{"compound": "Rh₃LaBP", "space_group": "Cmcm, #63", "method": "r²SCAN", "unscreened plasma energy of free electrons [eV]": 2.25, "least unscreened plasma energy over polarisations [eV]": 2.05, "lowest plasmon [eV]": 14.59, "sunlight absorbed by an opaque piece [%]": 51, "daylight through a 10 nm film [%]": 26, "width of hyperbolic range [eV]": 0.00}
{"compound": "Ca₃Ge₃V₂O₁₂", "space_group": "P1̄, #2", "method": "r2SCAN+U", "electrons per atom (filled shells, O 2p)": 5.1, "band centre from the valence band top (filled shells, O 2p) [eV]": -4.07}
{"compound": "LaPbRbBr₆", "space_group": "P3̄1c, #163", "method": "r2SCAN+rVV10", "hole mass (in the ab plane) [m_e]": 12, "hole mass (along c) [m_e]": 10}
{"compound": "Co₆Mn₅As", "space_group": "Immm, #71", "method": "r²SCAN", "electrons per atom (filled shells, As 4p)": 3.8, "band centre from the Fermi level (filled shells, As 4p) [eV]": -5.40}
{"compound": "Rh₂SiAs", "space_group": "Pmc2₁, #26", "method": "r²SCAN", "elastic constant (C11) [GPa]": 276, "elastic constant (C12) [GPa]": 149, "elastic constant (C13) [GPa]": 117, "elastic constant (C22) [GPa]": 297, "elastic constant (C23) [GPa]": 119, "elastic constant (C33) [GPa]": 369}
{"compound": "CuPt₃La₂Sb₄", "space_group": "P4̄m2, #115", "method": "r²SCAN", "field gradient Vzz (La) [×10²¹ V/m²]": -2.28, "field gradient's asymmetry (La)": 0.61, "quadrupole coupling size (La) [MHz]": 11.4, "highest NQR line (La) [MHz]": 2.34, "field gradient Vzz (Cu) [×10²¹ V/m²]": -1.84, "field gradient's asymmetry (Cu)": 0.00}
{"compound": "PbTlGeTe₃", "space_group": "P2₁/m, #11", "method": "r2SCAN+rVV10", "field gradient Vzz (Tl) [×10²¹ V/m²]": 14.1, "field gradient's asymmetry (Tl)": 0.27, "field gradient Vzz (Pb) [×10²¹ V/m²]": -13.0, "field gradient's asymmetry (Pb)": 0.20, "field gradient Vzz (Ge) [×10²¹ V/m²]": -6.73, "field gradient's asymmetry (Ge)": 0.24}
{"compound": "MoCrP2", "space_group": "Imm2", "method": "r²SCAN", "electrons per atom (filled shells, Mo 4d)": 5.5, "band centre from the Fermi level (filled shells, Mo 4d) [eV]": -3.23, "electrons per atom (filled shells, Cr 3d)": 5.2, "band centre from the Fermi level (filled shells, Cr 3d) [eV]": -2.42, "electrons per atom (filled shells, P 3p)": 3.5, "band centre from the Fermi level (filled shells, P 3p) [eV]": -4.55}
{"compound": "YB₆", "space_group": "Pm3̄m, #221", "method": "r²SCAN", "shear modulus [GPa]": 86.3, "Young's modulus [GPa]": 223, "Poisson ratio": 0.29, "density [g/cm³]": 3.73, "hydrostatic bulk modulus [GPa]": 180, "universal anisotropy index": 4.7, "measured": "Young's modulus 383 GPa, density 3.72 g/cm³ (cubic), bulk modulus 165.9 GPa (cubic CaB6-type, 300 K, synchrotron X-ray diffraction in diamond anvil cell)"}
{"compound": "V₂LiO₆H", "space_group": "C2/c, #15", "method": "r2SCAN shifted to the HSE06 gap", "refractive index at 589 nm (nearly perpendicular to the ab plane)": 2.00, "refractive index at 589 nm (along b)": 2.12, "refractive index at 589 nm (at 4° from a)": 2.13}
{"compound": "InAg₆Cl₁₂", "space_group": "R3̄, #148", "method": "r2SCAN+rVV10", "mean Bader charge (Ag) [e]": 0.76, "mean Bader charge (In) [e]": 1.75, "mean Bader charge (Cl) [e]": -0.52}
{"compound": "MgSe", "space_group": "P6₃/m, #176", "method": "HSE06", "calculated least direct gap [eV]": 3.89, "calculated band gap with spin-orbit coupling [eV]": 3.82, "measured": "MgSe (zinc blende, F-43m): band gap 4.05 eV (300 K)"}